First-principles data

[r²SCAN+rVV10] bismuth sulfide in R-3m, no. 166: volume per atom = 26 Å^3/atom [measured: Bi2S3 (Pnma): volume 24.91 Å³/atom (diffraction)]
[r2SCAN] EuCO3 in Pnma: volume per atom = 13 Å^3/atom
[r²SCAN+rVV10] LiLa4AlSi4 in P4/m, no. 83: volume per atom = 24 Å^3/atom
[r²SCANh] MoP2O8 in C2, no. 5: volume per atom = 13 Å^3/atom
[r2SCAN] Cs4P2O7 in C2/m, no. 12: volume per atom = 20 Å^3/atom
[PBE] CsB2F7 in P1, no. 1: volume per atom = 24 Å^3/atom
[r²SCAN+rVV10] stannite-type silver zinc tin sulfide: volume per atom = 23 Å^3/atom
[r²SCAN+U] tavorite-type lithium iron fluorosulfate: volume per atom = 11 Å^3/atom
[r²SCAN+D4] La3YTe6 in R-3c: volume per atom = 34 Å^3/atom
[r2SCAN] HfCu2Si2 in I4/mmm, no. 139, ISPIN = 1: volume per atom = 14 Å^3/atom
[r²SCAN+rVV10] Cs2Pt in Pnma: volume per atom = 38 Å^3/atom
[r²SCAN+D4] arsenic pentachloride in R-3m, no. 166: volume per atom = 30 Å^3/atom
[r2SCAN] BaTeF8 in I-4, no. 82: volume per atom = 17 Å^3/atom
[r2SCAN] lutetium carbodiimide in R-3c, no. 167: volume per atom = 15 Å^3/atom [measured: volume 15.13 Å³/atom (293 K, diffraction)]
[optB86b-vdW] HoLuSc2O6 in Amm2, no. 38: volume per atom = 12 Å^3/atom
[r²SCAN+rVV10] Na2PbS2 in Pbcn, no. 60: volume per atom = 25 Å^3/atom
[r2SCAN] LiBe2AlS4 in Pmn21, no. 31: volume per atom = 17 Å^3/atom
[r²SCAN+rVV10] Gd8C4Br3 in R-3m, no. 166: volume per atom = 22 Å^3/atom
[r2SCAN] NaTl-type LiGa: volume per atom = 15 Å^3/atom [measured: volume 14.67 Å³/atom (diffraction)]
[r²SCAN+U] RuVO4 in I41md, no. 109: volume per atom = 10 Å^3/atom
[HSEsol] matlockite-type barium fluoroiodide in P4/nmm, no. 129: volume per atom = 28 Å^3/atom [measured: volume 28.74 Å³/atom (diffraction)]
[r²SCAN+rVV10] CoI2 in I-42d: volume per atom = 35 Å^3/atom
[r2SCAN] Sr2Zn2As3 in C2/m, no. 12: volume per atom = 24 Å^3/atom [measured: volume 23.86 Å³/atom (173 K, diffraction)]
[r2SCAN] elpasolite Rb2KCuF6: volume per atom = 17 Å^3/atom
[r2SCAN] LiOsF6 in R-3, no. 148: volume per atom = 13 Å^3/atom
[PBE] Mn3Fe2CoAs3 in Amm2, no. 38: volume per atom = 13 Å^3/atom
[r²SCAN+U] NaBaFeIrO6 in R3: volume per atom = 12 Å^3/atom
[r²SCAN+rVV10] TlNO2 in P3121: volume per atom = 16 Å^3/atom
[r2SCAN] Hf(AsO4)Cl in P-1, no. 2: volume per atom = 15 Å^3/atom
[r²SCAN+U] chromium(III) fluoride in Fddd, no. 70: volume per atom = 12 Å^3/atom
[PBE] TmNi2B2 in C2/c: volume per atom = 12 Å^3/atom
[r2SCAN] PuMnH8 in P4/nnc, no. 126: volume per atom = 7 Å^3/atom